DFT results

We ran PBE on GeSi5 (#164) and found that its lattice parameter along the a axis is 3.904 angstrom and its c is 19.10 angstrom. When TiNbO4 (#119) is calculated with PBEsol, the lattice parameter along the a axis is 3.904 angstrom, the c is 9.554 angstrom, the crystal density is 4.669 g/cc, the average nearest-neighbour interatomic distance is 1.988 angstrom and the shortest interatomic distance is 1.988 angstrom. When Sn2Si3C2Ge3 (R3m) is calculated with LDA, the lattice parameter along the a axis is 3.701 angstrom, the c is 46.84 angstrom, the crystal density is 5.052 g/cc, the average nearest-neighbour interatomic distance is 2.183 angstrom and the shortest interatomic distance is 1.884 angstrom. We ran PBEsol on Lu2MnS4 (Fd-3m) and found that its lattice parameter along the a axis is 10.75 angstrom. Experiment gives it a = 10.921 Å (spinel). When P substituting for Te (site 1 of 2) in SnGe2SeTe2 (Cm) (1 in 8) is calculated with r²SCAN, the lattice parameter along the a axis is 7.765 angstrom, the b lattice parameter is 4.125 angstrom, the c is 10.19 angstrom, the average bond length at the dopant site (6 nearest neighbors) is 2.861 angstrom and the relative variation of the volume per atom is -4.207 %. When Ga2AlP3 (#156) is calculated with PBEsol, the lattice parameter along the a axis is 3.853 angstrom and the c is 9.437 angstrom. We ran PBE+D3(BJ) on 2H-WSe2 (ε_biaxial = +0.8%, strain plane (0001)) and found that its lattice parameter along the a axis is 3.307 angstrom and its c is 12.73 angstrom. Measurements on unstrained WSe2 (2H hexagonal, P63/mmc) find a = 3.282, c = 12.96 Å (quoted from earlier work). When ordered In0.25Ga0.75As (#160) is calculated with PBE, the lattice parameter along the a axis is 4.145 angstrom and the c is 40.69 angstrom. We ran PBE on GeSi2N4 (Pm) and found that its lattice parameter along the a axis is 7.790 angstrom, its b lattice parameter is 2.987 angstrom, its c is 7.819 angstrom and its angle β between the conventional lattice vectors a and c is 119.7 °. We ran PBE on ordered TiGe0.5Si1.5 (#5) and found that its lattice parameter along the a axis is 4.869 angstrom, its b lattice parameter is 8.371 angstrom and its c is 4.954 angstrom. When the S_I defect in a sheet of HfNI (on 1 of 8 sublattice sites) is calculated with PBE, the lattice parameter along the a axis is 3.680 angstrom, the geometric thickness (center to center of the outermost atoms) is 7.139 angstrom, the average bond length at the dopant site (12 nearest neighbors) is 3.279 angstrom and the change in the in-plane area per atom is -1.959 %. When the Cd_In defect in InSb-I (on 1 of 16 sublattice sites) is calculated with PBE, the lattice parameter along the a axis is 6.627 angstrom, the average bond length at the dopant site (4 nearest neighbors) is 2.837 angstrom and the relative variation of the volume per atom is -0.395 %. We ran PBE on Sc3Ga2AlN6 (#8) and found that its lattice parameter along the a axis is 11.75 angstrom, its b lattice parameter is 3.375 angstrom and its c is 7.824 angstrom. We ran PBE on the Al_Co defect (site 3 of 3) in Fe9Co7 (#221) (on 1 of 14 sublattice sites) and found that its lattice parameter along the a axis is 5.714 angstrom, its average bond length at the dopant site (8 nearest neighbors) is 2.517 angstrom and its relative variation of the volume per atom is 0.360 %. When Ba3SrNb2O9 (#164) is calculated with PBE, the lattice parameter along the a axis is 5.983 angstrom and the c is 7.802 angstrom. When monoclinic HfO2 (#14) is calculated with r²SCAN, the lattice parameter along the a axis is 5.093 angstrom, the b lattice parameter is 5.159 angstrom, the c is 5.269 angstrom, the crystal density is 10.24 g/cc, the average nearest-neighbour interatomic distance is 2.066 angstrom and the angle β between the conventional lattice vectors a and c is 99.48 °. As measured, it has a = 5.117, b = 5.175, c = 5.291 Å (on the paper's own axes) and a density of 10.108 g/cm³ (monoclinic, baddeleyite type, 298 K, X-ray density). When the O_N defect in a sheet of BN (on 1 of 16 sublattice sites) is calculated with PBEsol, the lattice parameter along the a axis is 2.506 angstrom, the geometric thickness (center to center of the outermost atoms) is 0.000 angstrom, the average bond length at the dopant site (3 nearest neighbors) is 1.491 angstrom and the change in the in-plane area per atom is 0.085 %. When Li2CuAlAs2 (R3m) is calculated with PBEsol, the lattice parameter along the a axis is 4.132 angstrom, the c is 20.38 angstrom, the crystal density is 4.204 g/cc, the average nearest-neighbour interatomic distance is 2.448 angstrom and the shortest interatomic distance is 2.368 angstrom. When GaAl2N3 (#146) is calculated with PBE, the lattice parameter along the a axis is 5.467 angstrom, the c is 15.31 angstrom, the crystal density is 4.167 g/cc, the average nearest-neighbour interatomic distance is 1.912 angstrom and the mean bond length at the Ga site for 4-fold coordination is 1.962 angstrom. We ran r²SCAN on ordered Sn0.5Ge0.25Si0.25 (#156) and found that its lattice parameter along the a axis is 4.268 angstrom and its c is 14.17 angstrom. When B3BiAsSb (#156) is calculated with PBEsol, the lattice parameter along the a axis is 3.645 angstrom, the c is 8.933 angstrom, the crystal density is 7.079 g/cc, the average nearest-neighbour interatomic distance is 2.172 angstrom and the shortest interatomic distance is 2.044 angstrom. We ran r²SCAN on Ir substituting for Ru in RuNiGe2 (Pmn21) (1 in 8) and found that its lattice parameter along the a axis is 3.199 angstrom, its b lattice parameter is 5.566 angstrom, its c is 6.362 angstrom, its average bond length at the dopant site (6 nearest neighbors) is 2.498 angstrom and its relative variation of the volume per atom is 0.454 %. When rock-salt LiCl (Fm-3m) is calculated with PBEsol, the lattice parameter along the a axis is 5.073 angstrom. In the lab, LiCl (Fm-3m) shows a = 5.14 Å (NaCl structure, 298 K). We ran PBEsol on NiZnAl4 (I422) and found that its lattice parameter along the a axis is 6.048 angstrom and its c is 4.780 angstrom. When NbMoCN (#186) is calculated with PBE, the lattice parameter along the a axis is 2.927 angstrom and the c is 11.54 angstrom. When α-quartz GeO2 (P3121) is calculated with r²SCAN, the lattice parameter along the a axis is 4.988 angstrom and the c is 5.680 angstrom. Experiment gives it a = 4.972, c = 5.648 Å (quartz type). We ran PBE on the In_Zn defect (site 1 of 2) in CdZn2O3 (#156) (on 1 of 8 sublattice sites) and found that its lattice parameter along the a axis is 3.397 angstrom, its c is 8.525 angstrom, its average bond length at the dopant site (4 nearest neighbors) is 2.116 angstrom and its relative variation of the volume per atom is 2.698 %. When ordered Hf0.5Zr0.5N (#59) is calculated with PBE, the lattice parameter along the a axis is 3.176 angstrom, the b lattice parameter is 5.474 angstrom, the c is 5.503 angstrom, the crystal density is 10.34 g/cc, the average nearest-neighbour interatomic distance is 2.276 angstrom and the shortest interatomic distance is 2.268 angstrom. When ordered Hf1.5Ti0.5CN (#160) is calculated with r²SCAN, the lattice parameter along the a axis is 3.195 angstrom and the c is 31.18 angstrom. We ran PBE on InAg3O2 (R-3m) and found that its lattice parameter along the a axis is 6.490 angstrom, its c is 9.897 angstrom, its crystal density is 6.491 g/cc, its average nearest-neighbour interatomic distance is 2.139 angstrom and its mean bond length at the In site for 2-fold coordination is 2.364 angstrom. When BeZn3O4 (#8) is calculated with PBE, the lattice parameter along the a axis is 11.52 angstrom, the b lattice parameter is 3.125 angstrom, the c is 5.453 angstrom and the angle β between the conventional lattice vectors a and c is 117.2 °. We ran PBE on NaCl-type YP and found that its lattice parameter along the a axis is 5.668 angstrom, its crystal density is 4.374 g/cc, its average nearest-neighbour interatomic distance is 2.834 angstrom and its mean bond length at the P site for 6-fold coordination is 2.834 angstrom. As measured, YP (Fm-3m) has a = 5.652 Å (diffraction) and a density of 4.388 g/cm³ (X-ray).